Computed values

Compound & Symmetry & System & Functional & Result & measured \\
\hline
Heusler Pd2ZrAl & Fm-3m & - & DFT (r2SCAN) & wavelength of the dip in R(λ) 400 nm; dip reflectivity R$_{dip}$ 33 % & - \\
Dy(OH)2Cl & P21/m & - & r²SCAN+rVV10 & average volume per atom 11.5 Å³/atom & volume 11.88 Å³/atom (140 K, diffraction) \\
Ca$_3$Mg$_2$Ag$_3$ & P6$_3$/mcm, hexagonal & - & DFT (r2SCAN) & formation energy from the elements -0.25 eV/atom & - \\
Li$_3$FeCuH$_6$ & R$\bar{3}$m, rhombohedral & - & DFT (r2SCAN) & effective mass of electrons 0.77 mₑ & - \\
NaMg$_4$(AsO$_4$)$_3$ & I$\bar{4}$2d, tetragonal & - & DFT (r2SCAN) & formation energy from the elements -2.22 eV/atom & - \\
ZnRuCl6 & C2/m & - & r²SCAN+rVV10 & average volume per atom 22.6 Å³/atom & - \\
Ti$_5$AuIn$_2$ & I4/mmm, tetragonal & - & DFT (r2SCAN) & maximum integrated spin magnetization within an atomic sphere 0.94 Bohr magnetons & - \\
Rb$_2$HfBr$_2$Cl$_4$ & I4/mmm, tetragonal & - & r²SCAN+rVV10 & barycentre of the filled part of the Cl 3p band referenced to the valence band edge E$_v$ -1.76 eV & - \\
Mn2VSi & Fm-3m & - & DFT (r2SCAN) & average manganese spin moment with its induced spin polarisation included 0.77 Bohr magnetons; average vanadium spin moment with its induced spin polarisation included 0.54 Bohr magnetons & - \\
SrTmInBr$_6$ & P$\bar{3}$1c, trigonal & - & r²SCAN+rVV10 & formation energy from the elements -1.88 eV/atom & - \\
La$_4$Cu$_2$N & C2/m, monoclinic & - & DFT (r2SCAN) & formation energy from the elements -0.51 eV/atom & - \\
BaAuGa & P6$_3$/mmc, hexagonal & - & DFT (r2SCAN) & N_5d(E$_F$) of Ba in states/(eV·Ba atom) 0.42; N_5d(E$_F$) of Au in states/(eV·Au atom) 0.079; N_4s(E$_F$) of Ga in states/(eV·Ga atom) 0.036; N_4p(E$_F$) of Ga in states/(eV·Ga atom) 0.81 & - \\
Sr$_2$PtAg & P4/mmm, tetragonal & - & DFT (r2SCAN) & formation energy from the elements -0.55 eV/atom & - \\
Ba$_3$In$_4$Sn$_7$ & C2/m, monoclinic & 119Sn Mössbauer spectrum & DFT (r2SCAN) & ⟨δ⟩ relative to CaSnO$_3$ or SnO$_2$ 2.51 mm/s & - \\
Sr$_2$Pt$_4$GaSb$_3$ & P$\bar{4}$m2, tetragonal & - & DFT (r2SCAN) & hyperbolic window width 0.00 eV; mean imaginary dielectric constant ε₂ due to interband transitions at wavelengths of 800 to 2500 nm 26 & - \\
Mo$_2$Rh$_9$Cu & P4/mmm, tetragonal & - & DFT (r2SCAN) & magnitude of C$_Q$(Cu) 6.25 MHz; highest Cu NQR frequency 3.13 MHz & - \\